Calculations on RbCrS2O8 (space group P-3) with r²SCAN yield a lattice constant a of 4.801 Å and a lattice constant c of 8.371 Å. In the lab, it shows a = 4.785, c = 8.368 Å (298 K, neutron powder diffraction).
With r²SCAN, we obtain for In4AlN2As3 (space group P1) a lattice constant a of 3.925 Å, a lattice constant b of 3.926 Å and a lattice constant c of 16.42 Å.
With r²SCAN, we obtain for SrCaPtAl (space group R3m) a lattice constant a of 4.302 Å and a lattice constant c of 23.73 Å.
With r²SCAN, we obtain for BaSrFe2O6 (space group P4/mmm) a lattice constant a of 3.887 Å and a lattice constant c of 7.765 Å.
Calculations on RhAl (space group P213) with r²SCAN yield a lattice constant a of 4.789 Å, a density of 7.855 g/cm³, a mean distance to the nearest neighbour of 2.506 Å and a mean distance from Al to its 13 nearest neighbours of 2.749 Å. As measured, RhAl (Pm-3m) has a density of 8.1 g/cm³ (X-ray).
Calculations on an As dopant on an O site (5-fold site) in orthorhombic CaGeO3 perovskite (1 in 24) with r²SCAN yield a lattice constant a of 5.407 Å, a lattice constant b of 7.575 Å, a lattice constant c of 5.366 Å, a mean distance from the doped site to its 2 nearest neighbours of 2.261 Å and a change in volume per atom of 6.107 %.
Calculations on a Ga dopant on a Hg site in CsLiHgSe2 (space group Cmme) (1 in 6) with r²SCAN yield a lattice constant a of 6.434 Å, a lattice constant b of 14.99 Å, a lattice constant c of 6.388 Å, a mean distance from the doped site to its 2 nearest neighbours of 2.309 Å and a change in volume per atom of -0.122 %.
With r²SCAN, we obtain for a Ta dopant on a Sc site in zircon-type ScVO4 (1 in 6) a lattice constant a of 6.732 Å, a lattice constant c of 6.165 Å, a mean distance from the doped site to its 8 nearest neighbours of 2.112 Å and a change in volume per atom of -0.647 %.